DFT results

| crystal | space group | system | functional | result | observed |
|---|---|---|---|---|---|
| Zr3HfO8 | P-4m2, no. 115 | +2% [110] uniaxial strain, lateral dimensions fixed | PET-MAD-S 1.6+D3(BJ) (machine-learned potential) | strain energy 6.514 meV/atom; uniaxial tensile stress (negative in compression) 9.187 GPa | - |
| Zn | P6/mmm, no. 191 | - | PET-OMAD-S (machine-learned potential) | mean atomic volume 14.5 Å³ per atom | Zn (P63/mmc): volume 15.21 Å³/atom (diffraction) |
| Zr2Mn3Ge | Ama2 | - | PBE | cell length a 8.232 angstrom; cell length b 8.781 angstrom; lattice parameter c 5.000 angstrom | - |
| Zn3Cd2S3Te2 | R3m, no. 160 | -1% biaxial strain parallel to (11-20) | CHGNet 0.3.0+D3(BJ) (machine-learned potential) | strain energy 0.626 meV/atom; mean in-plane stress σ∥ (positive = tensile) -0.464 GPa | - |
| Ru2FeV | Fm-3m | - | PET-OMat-S (machine-learned potential) | bulk modulus K 207 GPa | - |
| TiN | - | - | SevenNet-0 (machine-learned potential) | GH 144.3 GPa; E_VRH 372.6 GPa; single-crystal elastic constant C11 645.1 GPa; single-crystal elastic constant C12 122.0 GPa; single-crystal elastic constant C44 94.76 GPa; Poisson's ratio νH in the Hill approximation 0.290 | shear modulus 192 GPa (cubic), Young's modulus 450 GPa (298 K), C11 631 GPa (cubic), C12 165 GPa (cubic), C44 163 GPa (cubic), Poisson's ratio 0.25 |
| Zr2S2SeTe | - | 2D sheet, biaxial strain ε∥ = +6% | PET-MAD-S 1.6 (machine-learned potential) | strain energy 70.08 meV/atom; mean in-plane 2D stress (positive = tensile) 3.966 N/m | - |
| SnPbS3 | R3m, no. 160 | +2.4% biaxial strain parallel to (0001) | PBE | theoretical Eg 0.00 eV | unstrained SnPbS3 (orthorhombic, Pnma): band gap 1.05 eV |